r2SCAN+D3(BJ) gives F6 N1 O2 V1 (space group #65) (at 1 GPa) a volume per atom of 11.7 Å³ per atom.
DFT-PBEsol predicts that Ce2 O2 Te1 (space group #164) has a volume per atom of 20.2 Å³ per atom. As measured, Ce2 O2 Te1 (I4/mmm) has a volume of 21.57 Å³/atom (diffraction).
DFT-HSE06 predicts that Mn2N (space group P63/mmc) (at 2 GPa) has a volume per atom of 8.4 Å³ per atom.
DFT (LDA) predicts that full-Heusler NbFe2Al (space group #225) (-2% biaxial strain in the (110) plane) has a volume per atom of 11.9 Å³ per atom.
PET-OMAD-S (machine-learned potential) predicts that Ca1 La1 Mg2 (space group #71) has a volume per atom of 30.1 Å³ per atom.
PET-OMat-S (machine-learned potential) gives Mn5 Sn1 (space group #65) a volume per atom of 12.7 Å³ per atom.
DFT-HSE06 predicts that Au1 In1 Sn1 (space group #139) has a volume per atom of 23.4 Å³ per atom.
DFT-PBEsol gives rutile SnO2 (+1% biaxial strain in the (100) plane) a volume per atom of 12.3 Å³ per atom. When unstrained SnO2 (P42/mnm) is measured, the volume is 11.91 Å³/atom (diffraction).
rVV10 predicts that Hf1 S5 Se1 Sn2 (space group #8) (-3% uniaxial strain along [001]) has a volume per atom of 23.9 Å³ per atom.
HISS predicts that Ni1 O3 Sn1 (space group #148) has a volume per atom of 10.9 Å³ per atom.
DFT-HSE06 gives Al1 Hf2 (space group #194) a volume per atom of 19.9 Å³ per atom.
SevenNet-l3i5 (machine-learned potential) predicts that BaIrF6 (space group R-3m) (-0.75% biaxial strain in the (11-20) plane) has a volume per atom of 15.4 Å³ per atom. Experimentally, unstrained BaIrF6 (R-3) has a volume of 14.38 Å³/atom (293 K, diffraction).
r2SCAN+rVV10 gives Br3 Cl1 Pb1 Sr1 (space group #25) a volume per atom of 31.8 Å³ per atom.
GFN1-xTB (tight binding) predicts that ordered Nb0.875Ta0.125 (space group #139) has a volume per atom of 18.8 Å³ per atom.
HISS predicts that Zr2NbN3 (space group Immm) has a volume per atom of 11.4 Å³ per atom.
DFT-r2SCAN predicts that Fe1 Mn1 Si2 Y1 (space group #119) (remark: doubtful) has a volume per atom of 15.4 Å³ per atom.